compound & space group & case & theory & remark & result & experiment \\
\hline
ScSbTe$_{3}$ & P3m1 & - & DFT (LDA) & - & calculated smallest direct gap 0.862 eV & - \\
Mn$_{2}$FeO$_{6}$ & - & 2D sheet & DFT-HSE06 & not the ground state & net magnetic moment 0.9 μB per atom & - \\
ordered Sn$_{0.5}$Ge$_{0.5}$ & P6$_{3}$mc & +1.2% uniaxial strain along [0001] & GFN1-xTB (tight binding) & without LO-TO splitting & highest zone-center phonon frequency 234 cm⁻¹ & - \\
15R-ZnS & R3m & started as R3m (form 2) & DFT-PBE & - & volume 20 Å³ per atom & volume 19.85 Å³/atom (15-layer polytype, diffraction) \\
MoNb$_{2}$CN$_{2}$ & P3m1 & - & DFT-r2SCAN & - & density of states within about 0.2 eV of the Fermi level 0.482 states/eV per atom & - \\
GeTe$_{2}$O$_{6}$ & P2$_{1}$/c & - & HSE06@PBE & - & calculated band gap 5.5 eV & - \\
Gd6Pd7Ga8Al8 & Fm-3m & - & PBE+U & - & largest spin moment on one atom 7.010 μB & - \\
YTiZr2 & P3m1 & - & DFT-PBE & - & density of states within about 0.4 eV of the Fermi level 1.326 states/eV per atom & - \\